Calculated properties

| crystal | space group | system | method | average volume per atom [A^3/atom] | experimental value |
|---|---|---|---|---|---|
| Ag5Ca | F-43m, cubic | - | MACE-MPA-0 (machine-learned potential) | 20.8 | - |
| Ba2AgAs | R-3m | - | PET-OMat-S+D3(BJ) (machine-learned potential) | 39.1 | - |
| InGa2P2Sb | Imm2 | -0.75% uniaxial strain along [010] | DFT-LDA | 23.7 | - |
| Fe2GaV | Fm-3m, cubic | - | MS2 | 11.3 | - |
| AsAu3Te4 | I-42m, tetragonal | - | HSE06 hybrid DFT | 30.5 | - |
| palladium monosilicide (PdSi) | P4/nmm, tetragonal | - | DFT-LDA | 13.8 | PdSi (Pnma): volume = 14.65 Å³/atom (diffraction) |
| Ir4Sb4Se3Te | R3, rhombohedral | - | r2SCAN meta-GGA | 20.7 | - |
| BaSe6Ta2 | P-31m, trigonal | - | BLYP | 32.8 | - |